Computed values

With DFT-r2SCAN, we obtain for GdGa3B3 (space group R3m) a highest spin magnetic moment among all atomic sites of 6.780 Bohr magnetons.
With DFT-r2SCAN, we obtain for triclinic AlMn4SiO8 (space group P-1) a highest spin magnetic moment among all atomic sites of 4.550 Bohr magnetons.
Measurements on unstrained MnKAs (P4/nmm) find an ordered moment of 4.03 μB (for Mn, at 14 K, by neutron diffraction). Calculations on tetragonal MnKAs (space group P4/nmm) (in the KMnSb lattice) with DFT-PBEsol yield a highest spin magnetic moment among all atomic sites of 3.772 Bohr magnetons.
Experimentally, unstrained MnF2 (rutile, P42/mnm) has an ordered moment of 5 μB (for Mn). Calculations on rutile manganous fluoride (space group P42/mnm) (under biaxial strain of +3.6% in the (001) plane) with DFT-PBEsol (remark: not the ground state) yield a highest spin magnetic moment among all atomic sites of 4.481 Bohr magnetons, an energy relative to the unstrained structure of 10.78 meV per atom and a ⟨σ∥⟩ (tension positive) of 3.676 GPa.
Calculations on tetragonal CrPb3O4F (space group I4/mcm) with DFT-r2SCAN yield a highest spin magnetic moment among all atomic sites of 2.730 Bohr magnetons.
With PBE+U, we obtain for monoclinic Ag4Mn5Li3O12 (space group C2/m) a highest spin magnetic moment among all atomic sites of 3.860 Bohr magnetons.
With PBE+U, we obtain for Gd4EuGeSi2 (space group I4/mcm) a highest spin magnetic moment among all atomic sites of 7.070 Bohr magnetons.
Calculations on tetragonal chromous oxide (space group P42/mmc) (under biaxial strain of -0.8% in the (001) plane) with SCAN yield a highest spin magnetic moment among all atomic sites of 3.342 Bohr magnetons, an energy relative to the unstrained structure of 1.068 meV per atom and a ⟨σ∥⟩ (tension positive) of -1.540 GPa.
With DFT-r2SCAN, we obtain for rhombohedral VTiO3 (space group R3c) (under biaxial strain of +1% in the (10-10) plane) a highest spin magnetic moment among all atomic sites of 2.138 Bohr magnetons, an energy relative to the unstrained structure of 1.903 meV per atom and a ⟨σ∥⟩ (tension positive) of 3.178 GPa.
With DFT-PBE, we obtain for trigonal MnHgS2 (space group P3m1) (in the CdMnS2 lattice) a highest spin magnetic moment among all atomic sites of 4.241 Bohr magnetons.
Calculations on orthorhombic Pt4EuC (space group Pnma) with PBE+U yield a highest spin magnetic moment among all atomic sites of 6.710 Bohr magnetons.
Experiment gives PbFe0.5Nb0.5O3 (alloy, rhombohedral perovskite, R3) an ordered moment of 0.8 μB (polycrystal, for Fe, 77 K, neutron diffraction). Calculations on orthorhombic NbFePb2O6 (space group Pmm2) (alternating spin-up and spin-down (100) planes) with DFT-PBEsol yield a highest spin magnetic moment among all atomic sites of 3.749 Bohr magnetons.
As measured, BiFeO3 (R3c) has an ordered moment of 3.8 μB (for Fe, approximate). With DFT-PBEsol, we obtain for rhombohedral BiFeO3 (space group R3c) a highest spin magnetic moment among all atomic sites of 3.667 Bohr magnetons.
With DFT-PBE, we obtain for Mg6Ni16Si7 (space group Fm-3m) a highest spin magnetic moment among all atomic sites of 0.000 Bohr magnetons.
Calculations on orthorhombic MnKAsO4 (space group Pna21) with PBE+U yield a highest spin magnetic moment among all atomic sites of 4.610 Bohr magnetons.
Calculations on monoclinic Ni4Ba5NO13 (space group Pm) with PBE+U yield a highest spin magnetic moment among all atomic sites of 1.610 Bohr magnetons.
Measurements on unstrained NiF2 (tetragonal, P42/mnm) find an ordered moment of 2 μB (for Ni, 23 K). Calculations on rutile NiF2 (space group P42/mnm) (+2.4% biaxial strain in the (001) plane) with DFT-PBEsol yield a highest spin magnetic moment among all atomic sites of 1.615 Bohr magnetons, an energy relative to the unstrained structure of 5.640 meV per atom and a ⟨σ∥⟩ (tension positive) of 3.828 GPa.
With DFT-r2SCAN, we obtain for tetragonal Mn4MgO9 (space group P4/n) a highest spin magnetic moment among all atomic sites of 3.480 Bohr magnetons.
Calculations on tetragonal NiCoNaF6 (space group P42nm) with PBE+U yield a highest spin magnetic moment among all atomic sites of 3.250 Bohr magnetons.
With PBEsol+U, we obtain for cubic TiNi4SiO8 (space group F-43m) a highest spin magnetic moment among all atomic sites of 1.666 Bohr magnetons.
Calculations on BaCoAgIn2 (space group I4mm) with DFT-PBE (remark: doubtful) yield a highest spin magnetic moment among all atomic sites of 0.747 Bohr magnetons.
With PBE+U, we obtain for orthorhombic MnCoSr2O5 (space group Ima2) a highest spin magnetic moment among all atomic sites of 3.840 Bohr magnetons.
With AM05, we obtain for monoclinic MnCaSSe (space group Cm) (uniaxial strain ∥ [100]: -1.6%) a highest spin magnetic moment among all atomic sites of 4.242 Bohr magnetons.
With DFT-PBE, we obtain for orthorhombic NiTiGe3 (space group Cmmm) a highest spin magnetic moment among all atomic sites of 0.000 Bohr magnetons.
With DFT-r2SCAN, we obtain for orthorhombic VLi3O3 (space group Fmm2) a highest spin magnetic moment among all atomic sites of 1.500 Bohr magnetons.
In the lab, unstrained NaNiO2 (monoclinic Jahn-Teller distorted layered structure, C2/m) shows an ordered moment of 1 μB (powder, for Ni, neutron diffraction). Calculations on monoclinic sodium nickel dioxide (space group P21/c) (under biaxial strain of +3% in the (001) plane) with DFT-PBEsol yield a highest spin magnetic moment among all atomic sites of 0.702 Bohr magnetons, an energy relative to the unstrained structure of 10.04 meV per atom and a ⟨σ∥⟩ (tension positive) of 5.585 GPa.
Calculations on rhombohedral SnMnCl6 (space group R3) (under biaxial strain of +1% in the (0001) plane) with rev-vdW-DF2 yield a highest spin magnetic moment among all atomic sites of 4.400 Bohr magnetons, an energy relative to the unstrained structure of 0.540 meV per atom and a ⟨σ∥⟩ (tension positive) of 0.548 GPa.
With PBE+U, we obtain for tetragonal FeSb2F12 (space group I-42d) a highest spin magnetic moment among all atomic sites of 3.810 Bohr magnetons.
Calculations on monoclinic Mn3Cd2O8 (space group C2/m) (in the Zn2Mn3O8 lattice) with WC yield a highest spin magnetic moment among all atomic sites of 2.672 Bohr magnetons.
With DFT-PBE, we obtain for tetragonal Al8Fe4Zr (space group I4/mmm) a highest spin magnetic moment among all atomic sites of 1.340 Bohr magnetons.
In experiments on unstrained LiFeP2O7 (P21), the ordered moment is 4.6 μB (for Fe, at 1.5 K). With DFT-PBEsol, we obtain for monoclinic lithium iron(III) diphosphate (space group P21) (under biaxial strain of -1.5% in the (001) plane) a highest spin magnetic moment among all atomic sites of 4.070 Bohr magnetons, an energy relative to the unstrained structure of 2.266 meV per atom and a ⟨σ∥⟩ (tension positive) of -1.674 GPa.
With DFT-PBE, we obtain for orthorhombic Fe10LuSi2 (space group Immm) a highest spin magnetic moment among all atomic sites of 2.350 Bohr magnetons.